Within PBE+D3, a 2D sheet of SnHgSe2 (Cm) (layer count 3) is found to have an electron band mass of 0.25 mₑ.

Within WC, a neutral Sb antisite on the Sn site in CdSnSb2 (P3m1) (36-atom supercell) is found to have a density of electronic states g(E) within roughly 0.4 eV on either side of the Fermi level of 0.302 states/eV per atom.

Within DFT (LDA), a sheet of 1T-HfS2 (P-3m1) (2 layers) is found to have a theoretical lowest direct band-gap energy E_dir of 1.873 eV.

A neutral interstitial H atom in Pt3S2Se4 (P-3m1) (36-atom supercell) was studied in r²SCAN+D3(BJ)-ATM, where its density of electronic states g(E) within roughly 0.4 eV on either side of the Fermi level equals 0.206 states/eV per atom.

Within DFT-PBE, Li2VO3 (Cc) is found to have a shortest nearest-neighbor distance of 1.940 angstrom.

AlIn3P4 (P-43m) was studied in DFT-r2SCAN, where its theoretical VBM–CBM gap equals 1.52 eV. When AlIn3P4 (alloy, P63mc) is measured, the band gap is 2.05 eV (nanostructure, 300 K, cathodoluminescence).

SnPtS2Se2 (P2/m) was studied in GLLB-SC, where its electron band mass equals 0.58 mₑ.

Al3GaP4 (P-43m) was studied in optB88-vdW, where its cell volume per atom equals 20.9 A^3/atom.

Within DFT-PBEsol, a neutral Li-on-Ga antisite in LiAg2Ga (Fm-3m) (32-atom cell, from the pure elements) is found to have a defect formation energy of 0.22 eV.

A neutral Sb antisite on the Se site (site 2 of 4) in Bi3Sb3Se4S2 (P3m1) (36-atom supercell) was studied in r²SCAN+D3(BJ), where its density of electronic states g(E) within roughly 0.4 eV on either side of the Fermi level equals 0.182 states/eV per atom.

Within DFT-PBEsol, Mg2Ga3AlO8 (R-3m) is found to have a hole effective mass (harmonic mean over directions) of 1.408 mₑ.

InGa3Al2As2Sb4 (C2) was studied in MACE-MPA-0 (machine-learned potential), where its formation enthalpy equals 0.03 eV atom⁻¹.

A 2D sheet of BiSbSe3 (R3m) (layer count 3) was studied in DFT (LDA), where its theoretical VBM–CBM gap equals 0.18 eV.

Within DFT-PBEsol, substitutional Ag on the Sn site in SnGe2O6 (C2) (1 of 4 replaced) is found to have a total spin magnetic moment of the cell of 1 μ_B and a largest single-site spin moment (m_max) of 0.207 μ_B.

The (100) surface plane of HfSiTe (P4/nmm) (7.3 Å thick) was studied in DFT-PBE (remark: doubtful), where its density of electronic states g(E) within roughly 0.2 eV on either side of the Fermi level equals 0.405 states/eV per atom.

Al substituting for Ge in Ni4GeSi3 (R3) (1 in 4) was studied in DFT-PBE, where its density of electronic states g(E) within roughly 0.4 eV on either side of the Fermi level equals 0.368 states/eV per atom.

The (10-11) surface of hexagonal La2O3 (P-3m1) (8.9 Å film) was studied in DFT-PBEsol, where its theoretical VBM–CBM gap equals 1.35 eV. In the lab, bulk La2O3 (P-3m1) shows a band gap of 6.0 eV (approximate).

The (111) surface of L12 Ni3Fe (Pm-3m) (4.1 Å film) was studied in WC (remark: doubtful: it includes the strain energy of another functional's geometry), where its surface energy σ equals 2.33 J m⁻².

Within DFT-PBEsol, substitutional Al on the Cd site (next to 1 S and 3 Te) in Cd2STe (P3m1) (25% Al substitution) (remark: doubtful) is found to have a lattice volume change on a per-atom basis of -2.103 %.

Within DFT-r2SCAN, Ga6As5Sb (R3) is found to have a formation enthalpy of -0.40 eV atom⁻¹.

Within r²SCAN+rVV10, the (101) surface of NaBi (P4/mmm) (14.1 Å film) is found to have a theoretical VBM–CBM gap of 0.00 eV. When bulk NaBi (P4/mmm) is measured, the band gap is 0 eV (a metal, no gap).

Within MS2, Ga4Al2AsP5 (P1) (remark: doubtful) is found to have an electron band mass of 0.33 mₑ.

Within PET-OMAD-S (machine-learned potential), substitutional Ge on the Si site (6-fold site) in NbReSi (P31m) (1 of 9 replaced) is found to have a ΔE_sub of 1.19 eV.

Within MACE-MPA-0 (machine-learned potential), a neutral Al-site vacancy in zinc-blende AlAs (54-atom cell, As-rich growth conditions) is found to have a defect formation energy of 2.32 eV.